First-principles data

PET-MAD-S 1.6 (machine-learned potential) run on PbTiO3 [Amm2] finished: average volume per atom = 12.6 A^3/atom; vs measured: PbTiO3 (P4mm): volume = 12.63 Å³/atom (diffraction)
PET-OMat-S (machine-learned potential) run on MoCo2 [#227], -2.4% (001) biaxial strain finished: strain-induced change in total energy = 18.82 meV per atom, ⟨σ∥⟩ (tension positive) = -10.98 GPa
PET-OMAD-S (machine-learned potential) run on MgAl2S2Se2 [#109] (remark: without LO-TO splitting) finished: ω_max(Γ) = 394 1/cm
WC run on Ni2AsBr [#115] (remark: doubtful) finished: elastic modulus C11 = 111.3 GPa, elastic modulus C12 = 43.59 GPa, elastic modulus C13 = 83.86 GPa, elastic modulus C33 = 215.2 GPa, elastic modulus C44 = -9.82 GPa